Simulation summary

With r²SCAN+rVV10, we obtain for the (1 0 0) surface of orthorhombic Cu2HgSnSe4 (space group Pmn2_1) (top layer Cu2Se2, then HgSnSe2) a WF of 5.55 eV.
Calculations on the (1 0 0) surface of C15 YCo2 (top layer 2 Co, then Y) with r2SCAN yield a WF of 3.62 eV.
Calculations on the (1 0 1) surface of beta1-NiZn (space group P4/mmm) (top layer NiZn, then NiZn) with r2SCAN yield a WF of 4.85 eV.
With r2SCAN, we obtain for the (101) surface of BaMgZn2Al (space group I-4m2) (ending in Ba over Al) a WF of 2.02 eV.
With r2SCAN, we obtain for the (0 0 1) surface of orthorhombic TaNiP (space group Pnma) (top layer Ni, then P) a WF of 4.67 eV.
Calculations on the (1 0 1) surface of tetragonal EuCu4Al8 (space group I4/mmm) (top layer Al, then EuCu2Al2) with r2SCAN yield a WF of 3.98 eV.
When Ti5Si3 (P63/mcm) is measured, the work function is 3.71 eV. Calculations on the (1 1 0) surface of tetragonal pentatitanium trisilicide (space group I4/mcm) (top layer half a layer of Si, then Ti4Si2) with r2SCAN yield a WF of 4.34 eV.
Measurements on SrRuO3 (perovskite, Pnma) find a work function of 5.2 eV. Calculations on the (0 1 0) surface of orthorhombic monostrontium ruthenate (space group C222_1) (top layer half a layer of Sr2O2, then 2 O) with r2SCAN yield a WF of 3.02 eV.
Calculations on the (001) surface of BaCaAg (space group P21/c) (ending in Ca over Ba) with r2SCAN yield a WF of 2.53 eV.
Calculations on the (1 1 1) surface of orthorhombic HfZr3Ga2 (space group Fmm2) (top layer Zr, then Ga, Zr and Zr) with r2SCAN yield a WF of 3.59 eV.
Calculations on the (1 0 0) surface of tetragonal Ti6In2N (space group P4/mmm) (top layer Ti2In2, then Ti4N) with r2SCAN yield a WF of 4.06 eV.
In the lab, NbSe2 (P63/mmc) shows a work function of 5.9 eV. With r²SCAN+rVV10, we obtain for the (0001) surface of 4H-NbSe2 (space group P-6m2) (ending in Se over Nb, Se, Se, Nb, Se and Se) a WF of 5.64 eV.